Au2 Bi1 In2 Sn1 (space group No. 8) by r²SCAN -> volume 25.5 Å³/atom
Al6 Nb2 Rh3 W1 (space group No. 65) by MS-PBEl -> volume 14.7 Å³/atom
Co8 Sc1 Ti3 (space group No. 160) by SevenNet-l3i5 (machine-learned potential) -> volume 12.6 Å³/atom
Cr1 Hf2 N3 (space group No. 71) by GGA-PBEsol -> volume 10.6 Å³/atom
Al1 Ga2 N3 Zr6 (space group No. 12) by r²SCAN -> volume 16.2 Å³/atom
Al1 Co1 Mn2 (space group No. 99) by r²SCAN -> volume 12.9 Å³/atom
Bi2 In1 Mg1 Mn4 Pd8 (space group No. 12) by GGA-PBEsol -> volume 16.3 Å³/atom
Nb1 Te6 Zr2 (space group No. 12) by rVV10 -> volume 30.9 Å³/atom
TiPd2In (space group Fm-3m) by GGA-PBEsol -> volume 16.1 Å³/atom
S2 Zr3 (space group No. 69) by HSE06 -> volume 19.2 Å³/atom
Sr3Ca3Sn10 (space group C2) by GGA-PBEsol -> volume 28.9 Å³/atom
Ni4 Sn2 Sr1 (space group No. 140) by SevenNet-l3i5 (machine-learned potential) -> volume 17.3 Å³/atom
Al1 In3 Sc1 Te6 Y1 (space group No. 5) by LDA -> volume 29.1 Å³/atom
Sc2Ni6B (space group Fm-3m) by r²SCAN -> volume 11.8 Å³/atom
Co2 Ge1 Ni4 Pt2 Si3 (space group No. 107) by r²SCAN -> volume 12.1 Å³/atom
O3 Y2 (space group No. 167) by MS1 -> volume 14.7 Å³/atom; vs experiment: O3 Y2 (Ia-3): volume = 14.90 Å³/atom (295 K, diffraction)
Au1 Ca4 Zn1 (space group No. 123) by GGA-PBEsol -> volume 28.7 Å³/atom
P1 S1 Sb1 (space group No. 1) by rVV10 -> volume 26.9 Å³/atom
Ni2 Se3 Te1 (space group No. 166) by r2SCAN+D3(BJ) -> volume 20.2 Å³/atom
Cr6 Ta7 (space group No. 166) by MACE-MPA-0 (machine-learned potential) -> volume 15.2 Å³/atom
Ag1 Br1 O2 Sr2 (space group No. 166) by PET-OMat-S (machine-learned potential) -> volume 23.9 Å³/atom
Ca4 La1 Sr2 (space group No. 156) by r²SCAN -> volume 45.8 Å³/atom
Li1 Na1 Ra1 Se4 Sn1 (space group No. 82) by r²SCAN -> volume 29.5 Å³/atom
PH4Br (space group P4/nmm) by rVV10 -> volume 13.0 Å³/atom